DFT results

crystal  space group  case  functional  result  measured
NbMoCN  No. 25  -  r²SCAN  incompressibility 345 GPa  -
hexagonal niobium diboride  -  -  phonons alone in PBEsol, at 300 K  300 K mean free path of conduction electrons 7.7 nm  -
SiO2 (silica)  No. 82  -  r2SCAN, of the electrons alone, at long wavelengths  linear birefringence 0.032; refractive index 1.487  SiO2 (amorphous): refractive index = 1.458 (visible); SiO2 (phase not stated): size of the birefringence = 0.009
Fe4CoNi  C2/m  -  r²SCAN  incompressibility 187 GPa  -
DyAlWO6  No. 33  -  r²SCAN  atomic volume 11 Å³/atom  -
V5O6  P-1  -  r2SCAN+U  shear modulus 100 GPa; Young's modulus 251 GPa  -
CuScS2  No. 62  -  r2SCANh  atomic volume 18 Å³/atom  CuScS2 (P3m1): volume = 18.40 Å³/atom (diffraction)
dolomite-type MgSn(BO3)2  -  (10-17) slab  r²SCAN  specific surface energy 1.1 J/m^2  -
La2Sc2O  No. 123  -  r²SCAN  shear modulus 45 GPa; Young's modulus 109 GPa  -
SnSiO4  No. 141  -  DD-r2SCANH with spin-orbit coupling  bandgap difference (lowest direct − fundamental, DD-r2SCANH) 0.00 eV  -
Mg3AlHf12C4N12  No. 229  -  r²SCAN  ΔEf -1.6 eV per atom  -
SrAc2H4S2  No. 139  -  r²SCAN  total magnetic moment per atom 0.0 μB per atom  -
Cs2Te (cesium telluride)  No. 164  -  HSE06+D3  total magnetic moment per atom 0.0 μB per atom  -
GdAuO3  No. 57  -  r²SCAN  ΔEf -2.0 eV per atom  -
ReB  No. 187  -  r2SCAN, for the best-conducting or the mean polarisation  photon energy for an interband contribution of 1 to the imaginary permittivity (light polarized along the best-conducting direction or polarization-averaged) 0.44 eV  -
MgBeSn2P4  No. 82  -  r²SCAN  atomic volume 22 Å³/atom  -
ZnSc8Ti9N18  C2/m  -  r²SCAN  shear modulus 182 GPa; Young's modulus 439 GPa  -
Cs5AlO4  C2/c  -  r²SCAN  atomic volume 27 Å³/atom  -
Zn2SnS4  I-4  -  r²SCAN  ΔEf -0.7 eV per atom  -
InSbTeSe2  R3m  -  r²SCAN  atomic volume 29 Å³/atom  -
Fe2Mo3O8  No. 186  -  r²SCAN  maximum local magnetic moment 3.52 μ_B; saturation magnetic polarisation Js 0.00 T; unsigned degree of spin polarisation at EF 0.00 %  ordered moment = 4.61 μB (hexagonal polar, for Fe, 1.7 K, neutron powder diffraction)
GaSi2P  No. 160  -  G0W0 with spin-orbit coupling  calculated VBM–CBM gap 1.6 eV  -
CsBaVO4  Pnma  (101) surface  r²SCAN  valence band maximum below the vacuum level 4.9 eV  -
BaLa5In2  P4/mmm  -  r²SCAN  mass per unit volume 6.41 g/cc; energy above the convex hull of competing phases 47 meV/atom; cohesive energy 3.65 eV per atom; density of states at the Fermi level 1.03 per eV per atom  -